## Sr₂Pd₃AuGe₄ (No. 21)
PET-MAD-S 1.6 (machine-learned potential) results
volume: 20.2 Å³ per atom

## CaFCl (P63/mmc)
r2SCAN results
volume: 18.1 Å³ per atom
expt.: CaFCl (P4/nmm): volume 17.23 Å³/atom (diffraction)